First-principles data

Q: What does HSE06 with spin-orbit coupling give for ilmenite NaBiO3 (R-3) (on the r2SCAN structure)?
A: The calculated E_g (direct) is 2.75 eV.

Task: estimate the r²SCANh result for orthorhombic CsScSe2O6 (Pnma).
Answer: calculated E_g (direct) 5.67 eV
As measured, it has an optical gap of 5.2 eV (298 K, UV-vis diffuse reflectance).

Task: estimate the r²SCAN0 result for trigonal ZnMn2As2 (P-3m1) (r²SCAN-relaxed geometry).
Answer: calculated E_g (direct) 2.05 eV

Q: What does LAK give for vacancy-ordered double perovskite SnRb2Br6?
A: The calculated E_g (direct) is 1.68 eV.

Q: What does QSGW give for monoclinic Zn2P2S6 (C2/m) (after r2SCAN+rVV10 structural relaxation)?
A: The calculated E_g (direct) is 4.41 eV.

Task: estimate the r²SCANh result for tetragonal K2CeP2O8 (I41/amd) (r²SCAN-relaxed geometry).
Answer: calculated E_g (direct) 2.70 eV
When K2CeP2O8 (P21/c) is measured, the band gap is 2.46 eV (optical absorption).

Q: What does HISS give for Sn2P2Se6 (P21/c) (on the r2SCAN+rVV10 structure)?
A: The calculated E_g (direct) is 2.11 eV.
When it is measured, the band gap is 1.73 eV (single crystal).

Q: What does an optimally tuned hybrid with spin-orbit coupling give for Pb4V2O4(Se2O5)(SeO3)4 (Fdd2) (on the HSE06 structure)?
A: The calculated E_g (direct) is 4.54 eV.

Q: What does r²SCAN0 give for orthorhombic SnCd2O4 (r²SCAN-relaxed geometry)?
A: The calculated E_g (direct) is 3.17 eV.

Q: What does r²SCAN give for chalcopyrite AgAlS2 (I-42d)?
A: The calculated E_g (direct) is 2.52 eV.
In the lab, it shows a band gap of 3.13 eV (chalcopyrite).

Task: estimate the HSE result for CsCl-type CsI (Pm-3m).
Answer: calculated E_g (direct) 4.80 eV
When it is measured, the band gap is 6.4 eV.

Task: estimate the G0W0 from r²SCAN, plus r²SCAN's shift by spin-orbit coupling result for triclinic NbI5 (P-1) (after r2SCAN+rVV10 structural relaxation).
Answer: calculated E_g (direct) 1.36 eV

Task: estimate the PBE0 result for orthorhombic LiCsSO4 (Pnma).
Answer: calculated E_g (direct) 7.75 eV

Task: estimate the r²SCAN0 result for tetragonal ZnNa2Ge2Se6 (I4/mcm) (after r2SCAN+rVV10 structural relaxation).
Answer: calculated E_g (direct) 3.28 eV

Task: estimate the BEEF-vdW result for chalcopyrite AlAgSe2 (I-42d).
Answer: calculated E_g (direct) 1.24 eV
As measured, it has a band gap of 2.55 eV.

Q: What does r²SCAN0 give for aragonite CaCO3?
A: The calculated E_g (direct) is 7.49 eV.